DFT results

Task: estimate the r2SCAN meta-GGA result for Au5BaCaSi2 [P4/mmm].
Answer: Ba 5d partial density of states at the Fermi level per eV per Ba atom 0.49, Ca 3d partial density of states at the Fermi level per eV per Ca atom 0.23, Au 5d partial density of states at the Fermi level per eV per Au atom 0.034 and Si 3p partial density of states at the Fermi level per eV per Si atom 0.22

Q: What does r2SCAN meta-GGA give for In7Pd4Sr3 [C2/m]?
A: The mean Bader charge on strontium atoms is 1.37 e, the mean Bader charge on palladium atoms is -1.02 e and the mean Bader charge on indium atoms is 0.00 e.

Q: What does r2SCAN meta-GGA give for AgMg(SO4)2 [P21/c]?
A: The elastic modulus c44 is 44.9 GPa, the elastic modulus c55 is 44.0 GPa, the elastic modulus c66 is 35.7 GPa, the elastic modulus c15 is -20.7 GPa, the elastic modulus c25 is -4.2 GPa and the elastic modulus c35 is -12.4 GPa.

Q: What does r2SCAN+rVV10 give for BiTiV [I4/mmm]?
A: The mean Bader charge on titanium atoms is 0.78 e, the mean Bader charge on vanadium atoms is -0.17 e and the mean Bader charge on bismuth atoms is -0.61 e.

Q: What does r2SCAN+rVV10 give for CaCl6Tc [C2/m]?
A: The conduction-band effective mass is 8.50 m₀.

Task: estimate the r2SCAN meta-GGA result for AgLi2PS4 [Pmn2_1].
Answer: volume per atom 20.1 Å^3/atom

Task: estimate the r2SCAN meta-GGA result for BiInO8V2 [P-3m1].
Answer: number of electrons in occupied 6s states per Bi atom 1.8, centroid of the occupied Bi 6s PDOS (E_VBM = 0) -8.19 eV, number of electrons in occupied 6p states per Bi atom 1.1, centroid of the occupied Bi 6p PDOS (E_VBM = 0) -3.70 eV, number of electrons in occupied 5s states per In atom 0.5 and centroid of the occupied In 5s PDOS (E_VBM = 0) -5.50 eV

Q: What does r2SCAN meta-GGA give for Ge6PtY2 [Cmce]?
A: The number of electrons in occupied 4p states per Ge atom is 2.8 and the barycentre of the filled part of the Ge 4p band referenced to the Fermi energy is -3.67 eV.

Q: What does r2SCAN+U give for BiCrGeO5 [P-1]?
A: The B_0 is 116 GPa.

Q: What does r2SCAN meta-GGA give for Ca5N2Sn3Sr2 [Cmmm]?
A: The number of electrons in occupied 5s states per Sn atom is 1.7, the barycentre of the filled part of the Sn 5s band referenced to the Fermi energy is -6.90 eV, the number of electrons in occupied 5p states per Sn atom is 3.8, the barycentre of the filled part of the Sn 5p band referenced to the Fermi energy is -1.54 eV, the number of electrons in occupied 2p states per N atom is 4.9 and the barycentre of the filled part of the N 2p band referenced to the Fermi energy is -1.83 eV.

Q: What does r2SCAN+U give for CrO12Pu3Rb2 [C2/m]?
A: The ⟨V_Bader⟩(Rb) is 30.5 Å3, the ⟨V_Bader⟩(Cr) is 7.4 Å3, the ⟨V_Bader⟩(Pu) is 13.9 Å3 and the ⟨V_Bader⟩(O) is 15.9 Å3.

Task: estimate the r2SCAN+U result for alpha-MnMoO4-type CrVO4 [C2/m].
Answer: pressure coefficient of the band gap dE_g/dP -15.7 meV/GPa, computed change in band gap per unit volumetric strain 2.53 eV, computed V(∂E_g^dir/∂V) 2.17 eV, volume scaling exponent of the magnetic moment 0.22 and bulk modulus under hydrostatic loading 161 GPa
As measured, CrVO4 (orthorhombic CrVO4-type (phase III), Cmcm) has a bulk modulus of 63 GPa (300 K, high-pressure powder XRD). As measured, CrVO4 (phase II) has a pressure slope of the gap of 1.9 meV/GPa (optical absorption).

Task: estimate the r2SCAN meta-GGA result for IrPdPt2 [P4/mmm].
Answer: minimum iridium–platinum bond distance d_min 2.72 Å and minimum Pd–Pd interatomic distance 2.77 Å

Task: estimate the HSE06 hybrid DFT result for C17H13FN2OS [P-1].
Answer: computed band gap 2.52 eV

Q: What does r2SCAN meta-GGA give for Ga2O6Se [P4_2/mnm]?
A: The zz component of the Ga electric-field-gradient tensor in its principal axis system is -1.90 ×10²¹ V/m², the asymmetry parameter of the electric field gradient at Ga is 0.23, the magnitude of the Ga quadrupole coupling constant is 7.84 MHz, the maximum gallium nuclear quadrupole resonance (NQR) frequency is 3.95 MHz, the zz component of the Se electric-field-gradient tensor in its principal axis system is 3.68 ×10²¹ V/m² and the asymmetry parameter of the electric field gradient at Se is 0.01.

Q: What does r2SCAN+rVV10 give for C19H18FNO [P21]?
A: The zz component of the O electric-field-gradient tensor in its principal axis system is -15.3 ×10²¹ V/m², the asymmetry parameter of the electric field gradient at O is 0.15, the magnitude of the O quadrupole coupling constant is 9.46 MHz, the maximum oxygen nuclear quadrupole resonance (NQR) frequency is 2.83 MHz, the zz component of the N electric-field-gradient tensor in its principal axis system is -7.76 ×10²¹ V/m² and the asymmetry parameter of the electric field gradient at N is 0.18.

Task: estimate the r2SCAN meta-GGA result for As5Ca4Cu3Zn2 [P6_3/mmc].
Answer: effective mass of conduction electrons within the a–b plane 0.13 m₀ and electron effective mass along the c axis 22 m₀

Task: estimate the r2SCAN meta-GGA result for neptunium-237 Mössbauer spectra of Cl8NpRbZn2 [R-3].
Answer: Np isomer shift δ (vs. NpAl2) 31 mm/s

Task: estimate the r2SCAN+SOC result for KAgHfCl6 [P-31c].
Answer: valence-band spin-splitting energy 0.00 meV, spin-splitting coefficient α_VB 0.00 eV Å, conduction-band spin splitting 0.00 meV and spin-splitting coefficient α for conduction electrons 0.00 eV Å

Q: What does r2SCAN+rVV10 give for CaCd2K2S4 [C2/m]?
A: The hole effective mass m_h* at 2° from [001] is 0.40 m₀, the b-axis hole mass m_h,b is 5.1 m₀ and the m* of holes at 2° from the normal to (100) is 5.7 m₀.

Task: estimate the r2SCAN+rVV10 result for dinitrogen tetroxide [P2_1/c].
Answer: hole band mass in a direction inclined at 7° to [100] 0.55 m₀, hole effective mass at 7° from the normal to the ab plane 6.9 m₀ and b-axis hole mass m_h,b 15 m₀

Q: What does r2SCAN meta-GGA give for CsZn3F9 [P6/mmm]?
A: The plasma energy ħω_p is 2.63 eV, the square root of the mean-square Fermi velocity is 3.20 ×10⁵ m/s, the bulk resistivity × electron mean free path is 23.2 ×10⁻¹⁶ Ω m², the lowest free-carrier plasma energy is 2.38 eV, the plasma frequency along the direction where it is highest is 3.09 eV and the ρ × λ (best axis) is 17.0 ×10⁻¹⁶ Ω m².

Task: estimate the r2SCAN+U result for CoCsO3Yb [Cmcm].
Answer: heat of formation -2.21 eV atom⁻¹

Q: What does r2SCAN meta-GGA give for Mg2Pd5Si2Zn [P4/mbm]?
A: The ε_2 at 3 eV excluding the intraband (Drude) term is 9.3 and the ε_2 at 5 eV excluding the intraband (Drude) term is 5.4.